DFT results

NaSr3IrO6 [R-3c] | GGA-PBEsol | total magnetic moment per atom: 0.18 μ_B/atom
ThOs2B2 [Fddd], Ba substituting for Th, 1 in 6 | GGA-PBEsol | substitution energy E_sub: 2.01 eV
AlCuO4Sn [Imma] | GGA-PBEsol | mean density of states in a window of roughly ±0.4 eV centred on EF: 0.270 states/eV per atom | electron spin polarization in an energy window around EF: -40.02 % | maximum spin magnetic moment on a single atom: 0.252 Bohr magnetons
CsLiAu2S2 [C2/m] | PET-OMat-S (machine-learned potential) | isotropic shear modulus μ (Hill approximation): 4.79 GPa | Hill Young's modulus EH: 12.33 GPa | highest Gamma-point phonon wavenumber of the calculated cell: 497.8 cm-1 | νH: 0.287 | vL (polycrystal): 1.779 km/s | speed of sound (shear waves, polycrystal): 0.972 km/s
CoGe2PdPt2Si2 [I4mm] | GGA-PBE (remark: doubtful: it includes the strain energy of another functional's geometry) | E_mix (ref. PdPtGeSi and CoPtGeSi, both P4mm): -13.88 meV per atom
AsGa2Sb [P3m1], neutral Ga antisite on the As site, 36-atom simulation cell | AM05 | mean density of states in a window of roughly ±0.4 eV centred on EF: 0.188 states/eV per atom
CaFe2PAs [I4mm], (100) surface, 3.9 Å film | DFT-LDA (remark: doubtful: it includes the strain energy of another functional's geometry) | surface formation energy: 1.82 J m⁻²
BFeNi, (010)-oriented film, approximately 8 Å in thickness, {100}-oriented in the parent tetragonal frame, palladium in place of the outermost iron | r²SCAN (remark: doubtful) | electron work function: 4.38 eV
Sn2GeSe6 [P-31m], sheet, 1 layer | SevenNet-0+D3(BJ) (machine-learned potential) | cleavage energy Ecl: 0.29 J m⁻²
LiGaS2 [Pna21], neutral S vacancy (site 1 of 2), 32-atom cell | r²SCAN | mean outward relaxation of the nearest neighbours around the defect: -0.109 Å | maximum atomic displacement in the host lattice: 0.543 Å
As2Cd [I4122] | PET-OMat-S+D3(BJ) (machine-learned potential) | ΔHf: 0.01 eV per atom; vs lab value: formation enthalpy = -23.4 kJ/mol, or -0.08084 eV/atom (emf of a molten-salt cell)
Bi2GaIn [R-3m] | PET-MAD-S 1.6 (machine-learned potential) | ΔHf: 0.10 eV per atom
K2MgMnF6 [C2/m], (110) surface, 12.4 Å film | r²SCAN | ionization potential: 3.96 eV
PdSe2 [Pa-3], (001) surface, 9.5 Å film | MACE-MPA-0 (machine-learned potential) | surface formation energy: 0.19 J m⁻²
Al2CuRu (110) [P4/mmm], 4.3 Å thin film | GGA-PBE | theoretical bandgap energy: 0.00 eV
Mo6AlPt [Pm-3] | EAM (force field) | isotropic shear modulus μ (Hill approximation): 103.4 GPa | Hill Young's modulus EH: 269.9 GPa | highest Gamma-point phonon wavenumber of the calculated cell: 332.5 cm-1 | E_mix (ref. Mo3Al and Mo3Pt, both Pm-3n): 3.059 meV per atom | νH: 0.305 | vL (polycrystal): 6.014 km/s
KNa2Nb2O9Ta [Pm] | r²SCAN (remark: doubtful) | hole eff. mass (directional harmonic avg.): 1.568 m0
Ga4SSe3 [P3m1], I substituting for Se (site 1 of 3), site fraction 1/12 | r²SCAN+D3(BJ) | theoretical widest band gap in the vicinity of the Fermi level: 0.858 eV | theoretical E_LUMO − E_HOMO: 0.000 eV
TaWC2 [Pmm2], neutral W-on-Ta antisite, 32-atom cell | r²SCAN | mean outward relaxation of the nearest neighbours around the defect: -0.031 Å | maximum atomic displacement in the host lattice: 0.032 Å
Hg2Mg3S4Se [R3m], (11-20) surface, 8.2 Å film | GGA-PBEsol | surface formation energy: 0.40 J m⁻²
Ca2MnO8Ti2 [C2/m] | HSE | theoretical bandgap energy: 4.09 eV
Hf2Zr2N3 [R3m], (11-20) surface, 6.4 Å film | GGA-PBE | surface formation energy: 2.25 J m⁻²
Ge3Si5W4 [Cm], vanadium substituting for W (site 2 of 4), site fraction 1/12 | GGA-PBEsol | substitution energy E_sub: -0.63 eV
S2Ta [R-3m], 2D slab, 4-layer stack | rev-vdW-DF2 | cleavage energy Ecl: 0.43 J m⁻²